Al4N2PSb (Cm) | r2SCAN | lowest optical phonon at the zone centre (negative if imaginary): 81.55 cm⁻¹
Ir$_{2}$RhAl$_{3}$ (Cmmm), +1% biaxial strain in the (001) plane | TPSS | density of states within about 0.2 eV of the Fermi level: 0.355 states/eV per atom
Ba2SrAs2O8 (R-3m) | PET-MAD-S 1.6+D3(BJ) (machine-learned potential) | bulk modulus: 85 GPa
B8 barium oxide, -1.2% uniaxial strain along [1-100] | r2SCAN (remark: without LO-TO splitting) | top optical phonon: 434 cm-1; vs experiment: unstrained BaO (Fm-3m): highest zone-centre phonon = 146 cm⁻¹ (infrared TO mode)